DFT results

Compound & Symmetry & Case & Functional & Remark & Result & observed \\
\hline
zinc-blende CdTe & F-43m & (110) surface, 7.0 Å film & PBE & - & theoretical E$_{g}$ 1.45 eV & bulk CdTe (zinc blende, F-43m): band gap 1.47 eV (298 K) \\
ordered Sc$_{0.5}$Al$_{0.5}$N & P4/mmm & (110) slab, 8.7 Å slab & r²SCAN & - & electron affinity 1.94 eV & - \\
anti-CdI2-type Ti$_{2}$O & - & (10$\bar{1}$0) slab, 10.3 Å slab & PBE & - & work function φ 3.60 eV & - \\
rocksalt ZnO & Fm$\bar{3}$m & (001) slab, 10.8 Å slab & HSE06@PBE & - & theoretical smallest direct gap 3.405 eV & bulk ZnO (P63mc): band gap 3.2 eV (300 K) \\
MgTiN$_{2}$ & Pnma & S atom occupying a N lattice site (next to 2 Mg and 3 Ti), 1 out of 16 & PBEsol & doubtful & total spin magnetic moment of the cell 0.000 μ_B; largest on-site spin moment 0.000 μ_B & - \\
BiSbSeTe$_{2}$ & P1 & neutral Se vacancy (3-fold site), 30-atom supercell, referenced to the pure elements & r2SCAN+rVV10 & doubtful: it includes the strain energy of another functional's geometry & E$_{f}$ 1.66 eV & - \\
Ba$_{2}$Te$_{3}$ & I4$_{1}$md & (110) slab, 9.4 Å slab & optB88-vdW & - & theoretical E$_{g}$ 0.97 eV & - \\
TiVO$_{4}$ & Cmmm & (010) slab, 13.0 Å slab & LDA & doubtful: it includes the strain energy of another functional's geometry & specific surface energy 0.76 J/m^2 & - \\
LaYGeI$_{2}$ & R3m & sheet, 1 layer thick & PBE+D3(BJ) & - & cleavage energy 0.25 J/m^2 & - \\
RuPtGeSi & P21 & (001) surface, 9.9 Å film & revPBE & doubtful: it includes the strain energy of another functional's geometry & specific surface energy 1.38 J/m^2 & - \\
ordered Ta$_{0.5}$Nb$_{0.5}$N & P$\bar{6}$m2 & (11$\bar{2}$0) slab, 7.4 Å slab & PBE & - & ⟨d$_{NN}$⟩ 2.104 Å; distance between the top and bottom atomic planes of the slab 5.922 Å; minimum atomic pair distance r$_{min}$ 2.010 Å & - \\
ZrTiInN & P-6m2 & - & r2SCAN+D3(BJ) & - & DOS within ~0.4 eV of E$_{F}$ 0.461 states/eV per atom & - \\
dhcp Co & P6$_{3}$/mmc & (0001) slab, 4.0 Å slab & PBEsol & - & ⟨d$_{NN}$⟩ 2.362 Å; distance between the top and bottom atomic planes of the slab 1.889 Å; minimum atomic pair distance r$_{min}$ 2.362 Å & - \\
ordered Sn$_{0.5}$Ge$_{0.5}$O$_{2}$ & Cmmm & neutral Ge vacancy, 24-atom supercell & PBE & - & mean outward relaxation of the nearest neighbours around the defect 0.153 Å; maximum change in position of a host atom 0.249 Å & - \\
Pb$_{3}$Se$_{2}$Te & C2/m & (010) slab, 13.4 Å slab & PBE & - & ⟨d$_{NN}$⟩ 2.946 Å; distance between the top and bottom atomic planes of the slab 11.67 Å; minimum atomic pair distance r$_{min}$ 2.904 Å & - \\
PdTe$_{2}$ & Pa$\bar{3}$ & - & PBEsol & - & a-axis length 6.565 Å & - \\
HfZr$_{2}$TiSi$_{4}$ & Pm & - & PW91 & doubtful: it includes the strain energy of another functional's geometry & enthalpy of formation -0.83 eV atom⁻¹ & - \\
GeSiN$_{2}$O & P2$_{1}$ & (100) slab, 9.6 Å slab & PBE0@PBE & - & theoretical smallest direct gap 5.194 eV & - \\
InAlO$_{3}$ & P6$_{3}$/mmc & (10$\bar{1}$0) slab, 11.3 Å slab & PBE & - & VBM depth below vacuum 5.67 eV & - \\
TlBi$_{2}$ & P6/mmm & (11$\bar{2}$0) slab, 11.5 Å slab & PBE & - & specific surface energy 0.18 J/m^2 & - \\
trigonal Te & P3121 & (0001) surface, 11.9 Å film & LDA & - & specific surface energy 0.39 J/m^2 & - \\
Cd3Hg2S5 & R3m & neutral S-on-Hg antisite (site 1 of 2), 30-atom cell, from the pure elements & PBEsol & - & E$_{f}$ 2.18 eV & - \\
Hf$_{2}$Zr$_{3}$NbN$_{6}$ & P3m1 & Ta atom occupying a Zr lattice site (site 3 of 3), 11.1% Ta-doped & PBEsol & - & DOS within ~0.4 eV of E$_{F}$ 0.282 states/eV per atom & - \\
InAs & Pa-3 & (001) surface, 11.1 Å film & HSE06 & - & theoretical E$_{g}$ 0.87 eV & bulk InAs (zinc blende, F-43m): band gap 0.42 eV \\